According to HSE06 hybrid DFT, PdGeS in Pca21 has a volume per atom of 17.0 Å3/atom. At the DFT (PBEsol) level, SmCoSi in P4/nmm, #129 (pressurized to 3 GPa) shows a relative volume change of -4.120 %. According to LDA (VWN), SrSbAsO6 in P-31c, #163 (remark: doubtful: it includes the strain energy of another functional's geometry) has a ΔE vs. P312 order of -1.548 meV per atom. At the DFT (PBEsol) level, MgNb2Pt4Zn in R-3m, #166 shows a heat of formation of -0.51 eV per atom. At the mBEEF level, body-centered cubic Sn (pressurized to 1.5 GPa) shows a volume per atom of 25.2 Å3/atom. As measured, Sn (I41/amd) at ambient pressure has a volume of 27.05 Å³/atom (diffraction). At the PBEsol+SOC level, MnCo2Ni in P4/mmm, #123 shows a net spin moment of 0.90 μ_B/atom. At the DFT-LDA level, F in Fmmm, #69 (pressurized to 2 GPa) shows an average electron effective mass of 0.88 m_e. According to PET-OMat-S (machine-learned potential), Ga4BP5 in R3m, #160 has an elastic constant C44 of 48.56 GPa, a ν (Hill average) of 0.238, an empirically estimated Vickers hardness of 8.092 GPa, a longitudinal acoustic velocity (polycrystalline average) of 6.328 km s⁻¹, an isotropic aggregate V_S of 3.710 km s⁻¹ and an elastic-constant Debye temperature T_D of 459.2 K. According to DFT (PBEsol), Al2SnO5 in Pnnm has a heat of formation of -2.43 eV per atom. At the OFR2 level, Mn3Ge in Pm-3m, #221 (spin-parallel state) shows a net spin moment of 1.36 μ_B/atom. As measured, Mn3Ge (D0_22, I4/mmm) has a saturation moment per atom of 0.23 μB (298 K, composition Mn3.4Ge). At the r2SCAN meta-GGA level, SbP in C2/m, #12 (pressurized to 0.5 GPa) shows a volume per atom of 27.3 Å3/atom. According to r2SCAN meta-GGA, Zn3N2 in Fmmm, #69 (-2.4% axial strain in the [001] direction) has a volume per atom of 11.5 Å3/atom.